Simulation summary

Sr<sub>6</sub>SiGeO<sub>2</sub> (space group Pmma, no. 51), Pmma-type order, 67% pairs of dissimilar atoms / AM05 (remark: doubtful: it includes the strain energy of another functional's geometry) / formation energy from the elements: -1.35 eV atom⁻¹
GaScNAs (space group P3m1) / PET-MAD-S 1.6 (machine-learned potential) / formation energy from the elements: -1.05 eV atom⁻¹
wurtzite GaP (space group P6<sub>3</sub>mc, no. 186) / DFT-LDA / formation energy from the elements: -0.41 eV atom⁻¹ [observed: GaP (F-43m): formation enthalpy -103 kJ/mol (from red phosphorus, at 298 K, by solution calorimetry in liquid tin)]
Ge7C (space group P3m1) / r²SCAN (remark: doubtful: it includes the strain energy of another functional's geometry) / formation energy from the elements: 0.35 eV atom⁻¹
potassium lanthanum titanium oxide KLaTi<sub>2</sub>O<sub>6</sub> (space group Amm2, no. 38) / AM05 / formation energy from the elements: -3.15 eV atom⁻¹
ZrTi<sub>5</sub>C<sub>2</sub>N<sub>2</sub> (space group C2, no. 5) / revTPSS (remark: doubtful: it includes the strain energy of another functional's geometry) / formation energy from the elements: -1.14 eV atom⁻¹
SnSiGe<sub>2</sub> (space group R3m, no. 160) / GGA-PBEsol / formation energy from the elements: 0.08 eV atom⁻¹
In<sub>5</sub>P<sub>2</sub>As<sub>2</sub>Sb (space group R3m, no. 160) / PET-OMAD-S (machine-learned potential) / formation energy from the elements: -0.15 eV atom⁻¹